Simulation summary

| formula | symmetry | system | theory | remark | result | measured |
|---|---|---|---|---|---|---|
| Ir₂PtAl₄ | R3̄m | - | DFT (LDA) | doubtful: it includes the strain energy of another functional's geometry | ΔHf -0.9 eV/atom | - |
| K4SeSO6 | P3m1 | - | DFT (PBEsol) | - | electron effective mass 1.87 m₀ | - |
| cooperite (PtS) | - | - | DFT (r2SCAN) | - | Hill-averaged shear modulus GH 35.59 GPa; E_Hill 98.70 GPa; elastic constant C11 214.8 GPa; elastic constant C12 58.33 GPa; elastic constant C13 128.2 GPa; elastic constant C33 322.9 GPa | - |
| Mo₂WAl | Fm3̄m | - | DFT (PBEsol) | - | minimum optical phonon frequency ω_min at the Γ point (imaginary modes negative) 161.1 cm-1; electron mean free path at 300 K 4.341 nm | - |
| GaAlSe₂ | P6̄m2 | at the lattice parameters of GaAlTe₂ | HSE06+D3 | - | mean NN distance 2.535 Å; average distance from the Se site to its 3 nearest neighbors 2.557 Å | - |
| cubic ReO₃ | - | - | DFT (PBEsol) | - | volume 13 Å³ per atom | volume = 13.02 Å³/atom (diffraction) |
| Mo3S3Se2Te | P3m1 | - | rVV10 | - | minimum optical phonon frequency ω_min at the Γ point (imaginary modes negative) 20.10 cm-1 | - |
| LaOI | P4/nmm | - | rev-vdW-DF2 | - | volume 26 Å³ per atom | volume = 26.12 Å³/atom (diffraction) |
| Sr2AlNbO6 | I4/m | - | BEEF-vdW | doubtful | elastic constant C13 106.3 GPa; elastic constant C33 275.9 GPa; elastic constant C44 119.0 GPa; VRH Poisson's ratio 0.237; longitudinal acoustic velocity (polycrystalline average) 7.519 km/s; transverse acoustic velocity vT in polycrystalline form 4.413 km/s | - |
| Co₆Zn₃SiGe₂ | Cmmm | - | DFT (r2SCAN) | - | average distance between Ge and its 8 nearest neighbours 2.393 Å | - |
| AgHg₂BTe₄ | I4̄ | - | DFT (r2SCAN) | - | volume 30 Å³ per atom | - |
| TiNiGe | P-6m2 | - | DFT (PBEsol) | - | minimum optical phonon frequency ω_min at the Γ point (imaginary modes negative) 117.0 cm-1 | - |
| MnGaP₂O₈ | C2 | - | DFT (r2SCAN) | doubtful | electron effective mass 8.91 m₀ | - |
| AlBN2 | R3m | +1.5% shear strain between [1-100] and [0001] | SevenNet-0 (machine-learned potential) | - | energy difference ΔE with respect to the unstrained lattice 0.564 meV/atom; shear stress σs 1.460 GPa | - |
| MgNbPd6 | P4/mmm | - | hybrid DFT (HSE06) | - | density of states N(E) averaged over approximately EF ± 0.2 eV 0.206 states/eV per atom | - |
| HfTaN | P3m1 | - | PET-OMat-S (machine-learned potential) | - | ΔHf -1.1 eV/atom | - |
| CsRb₂NbSe₃Te | Cm | [010] axis strained uniaxially by +3% | MS0 | - | calculated minimum direct band gap 2.160 eV | - |
| MnCoIrSn | Pmmm | - | DFT (PBEsol) | - | VRH Poisson's ratio 0.336; longitudinal acoustic velocity (polycrystalline average) 4.828 km/s; transverse acoustic velocity vT in polycrystalline form 2.400 km/s; θD^el 331.2 K | - |
| MgCdHg₃S₅ | R3m | - | hybrid DFT (HSE06) | - | minimum optical phonon frequency ω_min at the Γ point (imaginary modes negative) 22.04 cm-1 | - |
| NiZnGe | Imma | - | DFT (LDA) | - | calculated bandgap energy 0.0 eV | - |
| SrCuGa2Sn | Imm2 | - | SevenNet-l3i5 (machine-learned potential) | - | ΔHf -0.4 eV/atom | - |
| Lu3AuO6 | P-1 | - | N12 | without LO-TO splitting | highest-frequency Γ mode without LO–TO splitting 641 cm-1 | - |
| PdPbF6 | R-3 | +2% biaxial strain in the (0001) plane | optB88-vdW | - | calculated minimum direct band gap 1.899 eV | - |
| CaLaAgGa | F-43m | on the lattice of CaLaCuGa | rSCAN | - | density of states N(E) averaged over approximately EF ± 0.2 eV 0.601 states/eV per atom; Fermi velocity averaged over the Fermi surface 4.747 10⁵ m/s | - |
| Zr₂Ru₃In | P4/mmm | - | DFT (PBEsol) | without LO-TO splitting | highest-frequency Γ mode without LO–TO splitting 264 cm-1 | - |
| Ge₃O₄ | P2₁/c | [001] axis strained uniaxially by -0.75% | rVV10 | without LO-TO splitting | highest-frequency Γ mode without LO–TO splitting 718 cm-1 | - |
| In₃AlSe₆ | Cm | - | DFT (LDA) | - | ΔHf -0.6 eV/atom | - |
| Ga3Al2N3Sb2 | R3m | - | r²SCAN+rVV10+SOC | - | calculated bandgap energy 0.0 eV | - |
| CuBC₄N₄ | P4̄3m | -2.4% (001) biaxial strain | hybrid DFT (HSE06) | - | calculated bandgap energy 4.8 eV | - |
| CaPdO3 | P6322 | - | PBEsol+DMFT | - | long-time d-shell moment in the paramagnet (maximum over sites) 0.000 Bohr magnetons; largest instantaneous d-shell magnetic moment 1.104 Bohr magnetons | - |
| BaMgBO₃F | P6̄ | - | r²SCAN+D3(BJ)-ATM | - | static k value 8 | - |
| B3PAsSb | Imm2 | at 9 GPa | DFT (PBEsol) | without LO-TO splitting | highest-frequency Γ mode without LO–TO splitting 768 cm-1 | - |